Calculated properties

Ba2Sr2O(O2)3 (Pmma, #51)
functional: DFT-HSE06
calculated least direct gap: 4.49 eV

KNa2CuAgAuAs2 (P-1, #2)
functional: DFT-r2SCAN
calculated least direct gap: 0.60 eV
calculated band gap with spin-orbit coupling: 0.35 eV

Rb3P7 (trirubidium heptaphosphide) (P-3, #147)
functional: DFT-HSE06
calculated least direct gap: 2.94 eV

stillwellite-type BaBAsO5
functional: DFT-r2SCAN
calculated least direct gap: 4.49 eV

CaAlGeN3 (Cc)
functional: DFT-HSE06
calculated least direct gap: 4.63 eV

Sc2TiO5 (Pnma, #62)
functional: DFT-HSE06
calculated least direct gap: 4.95 eV
density: 4.08 g/cm³
energy above competing phases: 64 meV/atom

CsRbNaPO4 (P213)
functional: DFT-r2SCAN
calculated least direct gap: 4.74 eV

Ba2PdO3 (Immm, #71)
functional: DFT-HSE06
calculated least direct gap: 2.15 eV

Li2SrBr4 (Cmc21, #36)
functional: DFT-HSE06
calculated least direct gap: 5.70 eV

InTaW8Se6S12 (P63/mmc, #194)
functional: DFT-HSE06
calculated least direct gap: 1.99 eV

chalcostibite copper antimony disulfide
functional: DFT-HSE06
calculated least direct gap: 1.67 eV
calculated band gap with spin-orbit coupling: 1.62 eV
measured: smallest direct gap 1.41 eV (orthorhombic chalcostibite, powder, UV-VIS-NIR diffuse reflectance), band gap 1.4 eV (powder, diffuse reflectance)

LiCuCdSiSe2S2 (C2, #5)
functional: DFT-HSE06
calculated least direct gap: 2.76 eV
calculated band gap with spin-orbit coupling: 2.74 eV